With HSE06, we obtain for Mn4Tl3F13 (I4/mmm) a computed least direct gap of 1.39 eV.
With HSE06+D3, we obtain for magnesium bromide chloride (P3m1) an energy of formation of -1.89 eV/atom.
With PBEsol+DMFT at 600 K, paramagnetic, we obtain for tetragonal BiCoO3 (P4mm) (double counting: following, kelvin: 600) a gap of the paramagnet by DMFT of 1.8 eV, a paramagnet's largest lasting local moment along one axis by DMFT of 3.7 μB and a largest instantaneous local moment along one axis by DMFT of 3.70 μB. Experimentally, BiCoO3 (tetragonal perovskite, P4mm) has a band gap of 1.7 eV (powder, soft X-ray emission and absorption).
Calculations on VAg2CsS4 (I-42m) with PBE yield a volume of 25.8 Å³/atom.